## ferberite (ferrous tungstate) (P2/c, No. 13), collinear AFM, moments changing sign from one (001) plane to the next
r²SCAN results
highest spin moment of any atom: 3.610 μB
experiment: FeWO4 (P2/c): ordered moment = 4.75 μB (for Fe, at 30 K, by neutron diffraction, on a powder)

## antifluorite dipotassium hexachlororhenate
PBE results
remark: not the ground state
highest spin moment of any atom: 2.341 μB
experiment: ordered moment = 2.7 μB (for Re, neutron diffraction)

## Pr2TiAlO6 (R-3), -1% uniaxial strain along [0001]
r²SCAN results
highest spin moment of any atom: 2.138 μB

## η-carbide Al2NiTi3C
PBE results
highest spin moment of any atom: 0.000 μB

## rhombohedral Sc2LuTiO6 (R32, No. 155)
PBE results
highest spin moment of any atom: 0.785 μB

## MnZn4S5 (P3m1), -1.6% biaxial strain in the (11-20) plane
PBE results
highest spin moment of any atom: 4.283 μB
total energy per atom referenced to zero strain: 3.967 meV atom⁻¹
avg. in-plane stress (+ = tension): -1.850 GPa

## HgMn5O8 (F-43m)
PBE+U results
highest spin moment of any atom: 4.580 μB

## monoclinic manganese selenophosphate (MnPSe3) (C2/m, No. 12), at the lattice parameters of MnPTe3
rev-vdW-DF2 results
highest spin moment of any atom: 2.815 μB
experiment: unstrained MnPSe3 (R-3): ordered moment = 3.6 μB (for Mn, 1.5 K, neutron powder diffraction)

## MnNiP2S6 (C2)
LDA results
highest spin moment of any atom: 3.871 μB

## cubic MnMg3O4 (Pm-3m, No. 221), (001) in-plane biaxial strain of +1%
PBEsol results
highest spin moment of any atom: 4.254 μB
total energy per atom referenced to zero strain: 1.496 meV atom⁻¹
avg. in-plane stress (+ = tension): 2.689 GPa

## orthorhombic Ag2V3Sr2O10 (Fmm2, No. 42)
PBE+U results
highest spin moment of any atom: 0.980 μB

## CoC2N2S2, 2D form
r²SCAN results
highest spin moment of any atom: 2.544 μB

## trigonal Sr2GeMnO6 (P-3m1, No. 164)
PBE+U results
remark: not the ground state
highest spin moment of any atom: 2.881 μB

## orthorhombic CrMgCaO4 (Fmm2, No. 42)
PBEsol results
remark: not the ground state
highest spin moment of any atom: 1.590 μB

## rhombohedral MnCd4Se5 (R3m, No. 160), under an applied pressure of 1 GPa
revPBE results
highest spin moment of any atom: 4.710 μB

## cobalt blue (CoAl2O4)
PBE results
highest spin moment of any atom: 2.668 μB
experiment: ordered moment = 1.9 μB (spinel, for Co, 3 K, neutron powder diffraction)